Simulation summary

PET-MAD-S 1.6 (machine-learned potential) gives Cd6STe5 (space group P-4m2) a frequency of the lowest Γ-point optical mode (negative values denote imaginary frequencies) of 25.55 1/cm. PET-OMat-S (machine-learned potential) gives tetragonal ordered PbZr₀.₅Ti₀.₅O₃ (space group P4mm, No. 99) a frequency of the lowest Γ-point optical mode (negative values denote imaginary frequencies) of 35.23 1/cm. When unstrained KNbO3 (Amm2) is measured, the electronic permittivity is 4.5 (single crystal, at 1060 nm, square of refractive index at 1.06 um). DFT (PBE) gives orthorhombic perovskite KNbO₃ (-2% uniaxial strain along [100]) a frequency of the lowest Γ-point optical mode (negative values denote imaginary frequencies) of 169.2 1/cm and a mean electronic dielectric constant ε∞ of 4.890. PET-OMat-S (machine-learned potential) predicts that cubic Sc₃SnGe (space group Pm3̄m, No. 221) has a frequency of the lowest Γ-point optical mode (negative values denote imaginary frequencies) of 47.93 1/cm. RPBE gives TaVO4 (space group P21/c) a frequency of the lowest Γ-point optical mode (negative values denote imaginary frequencies) of -39.48 1/cm. DFT (PBEsol) gives an atomically thin sheet of BiSbS₃ (+1.6% biaxial strain in its plane) a frequency of the lowest Γ-point optical mode (negative values denote imaginary frequencies) of 46.80 1/cm. Measurements on unstrained Si3N4 (P63/m) find an electronic permittivity of 4. DFT (PBEsol) gives β-Si3N4 (space group P63/m) (+1.6% biaxial strain in the (11-20) plane, other dimensions held) a frequency of the lowest Γ-point optical mode (negative values denote imaginary frequencies) of 176.0 1/cm and a mean electronic dielectric constant ε∞ of 4.370. SevenNet-0 (machine-learned potential) predicts that trigonal Mn₂CoO₃ (space group P3̄m1, No. 164) has a frequency of the lowest Γ-point optical mode (negative values denote imaginary frequencies) of 60.89 1/cm. DFT (PBEsol) gives ε-FeSi (space group P2₁3, No. 198) a frequency of the lowest Γ-point optical mode (negative values denote imaginary frequencies) of 212.6 1/cm. SevenNet-l3i5 (machine-learned potential) predicts that Sc4GaN5 (space group I4/mmm) has a frequency of the lowest Γ-point optical mode (negative values denote imaginary frequencies) of -74.11 1/cm. optB88-vdW predicts that cubic LiRh₂As (space group Fm3̄m, No. 225) has a frequency of the lowest Γ-point optical mode (negative values denote imaginary frequencies) of 156.6 1/cm. DFT (PBE) gives rhombohedral MgZrN₂ (space group R3̄m, No. 166) a frequency of the lowest Γ-point optical mode (negative values denote imaginary frequencies) of 153.8 1/cm. SevenNet-0+D3(BJ) (machine-learned potential) predicts that orthorhombic Cd₂ZnO₃ (space group Imm2, No. 44) has a frequency of the lowest Γ-point optical mode (negative values denote imaginary frequencies) of 62.05 1/cm. EAM (force field) predicts that Bh CoPt has a frequency of the lowest Γ-point optical mode (negative values denote imaginary frequencies) of 123.1 1/cm. AM05 gives L12 Ni3Ge (space group Pm-3m) (at 2 GPa) a frequency of the lowest Γ-point optical mode (negative values denote imaginary frequencies) of 200.3 1/cm. DFT (r2SCAN) gives orthorhombic ordered W₀.₅Mo₀.₅ (space group Cmme, No. 67) a frequency of the lowest Γ-point optical mode (negative values denote imaginary frequencies) of 103.9 1/cm. PET-MAD-S 1.6 (machine-learned potential) gives monoclinic TiVMoSi₆ (space group P2, No. 3) a frequency of the lowest Γ-point optical mode (negative values denote imaginary frequencies) of 184.3 1/cm. DFT (PBEsol) predicts that 1T-Li₂MnO₂ (+1% uniaxial strain along [0001]) has a frequency of the lowest Γ-point optical mode (negative values denote imaginary frequencies) of 155.3 1/cm. DFT (LDA) predicts that hexagonal ordered W₀.₅Mo₀.₅S₂ (space group P6̄m2, No. 187) (at 0.5 GPa) has a frequency of the lowest Γ-point optical mode (negative values denote imaginary frequencies) of 34.52 1/cm. DFT (PBE) gives tetragonal SrHfO₃ (space group I4/mcm, No. 140) (+2.25% uniaxial strain along [100]) a frequency of the lowest Γ-point optical mode (negative values denote imaginary frequencies) of -90.14 1/cm, a mean electronic dielectric constant ε∞ of 4.368 and a mean long-wavelength refractive index of 2.090. MACE-MPA-0+D3(BJ) (machine-learned potential) gives BaSrPt2O6 (space group P-6m2) a frequency of the lowest Γ-point optical mode (negative values denote imaginary frequencies) of -65.96 1/cm. vdW-DF-C09 predicts that AlBNP (space group P-6m2) (on the lattice of AlBNAs) has a frequency of the lowest Γ-point optical mode (negative values denote imaginary frequencies) of 48.85 1/cm. DFT (PBEsol) predicts that rhombohedral ordered KCl₀.₅Br₀.₅ (space group R3̄m, No. 166) (-0.5% biaxial strain in the (0001) plane) has a frequency of the lowest Γ-point optical mode (negative values denote imaginary frequencies) of 85.94 1/cm. DFT (PBEsol) predicts that YScIn2N4 (space group R-3m) has a frequency of the lowest Γ-point optical mode (negative values denote imaginary frequencies) of 85.33 1/cm, a mean electronic dielectric constant ε∞ of 9.045, a mean long-wavelength refractive index of 3.007 and a linear birefringence (e-ray index minus o-ray index) of -0.099. DFT (PBEsol) gives trigonal ordered Sn₀.₂₅Ge₀.₃₇₅Si₀.₃₇₅ (space group P3m1, No. 156) (at 4 GPa) a frequency of the lowest Γ-point optical mode (negative values denote imaginary frequencies) of 31.48 1/cm. PET-OMat-S (machine-learned potential) gives orthorhombic Co₂Pt₃Al₅ (space group Cmmm, No. 65) a frequency of the lowest Γ-point optical mode (negative values denote imaginary frequencies) of 33.19 1/cm. PET-MAD-S 1.6 (machine-learned potential) gives trigonal PtPdTe₂Se₂ (space group P3m1, No. 156) a frequency of the lowest Γ-point optical mode (negative values denote imaginary frequencies) of 20.22 1/cm. DFT (PBEsol) predicts that trigonal K₃CuCr₂O₈ (space group P3̄m1, No. 164) has a frequency of the lowest Γ-point optical mode (negative values denote imaginary frequencies) of 55.88 1/cm. DFT (PBE) gives wurtzite InAs (space group P63mc) (-3% biaxial strain in the (0001) plane) a frequency of the lowest Γ-point optical mode (negative values denote imaginary frequencies) of 37.93 1/cm. DFT (PBE) predicts that CeOS (space group F-43m) has a frequency of the lowest Γ-point optical mode (negative values denote imaginary frequencies) of 108.0 1/cm. PET-OMAD-S (machine-learned potential) predicts that orthorhombic ordered Ta₀.₅Nb₀.₅P (space group Imm2, No. 44) (+3% biaxial strain in the (001) plane, other dimensions held) has a frequency of the lowest Γ-point optical mode (negative values denote imaginary frequencies) of 141.1 1/cm. MACE-MPA-0 (machine-learned potential) gives tetragonal BaPbRu₂O₆ (space group I4̄2m, No. 121) a frequency of the lowest Γ-point optical mode (negative values denote imaginary frequencies) of -58.45 1/cm.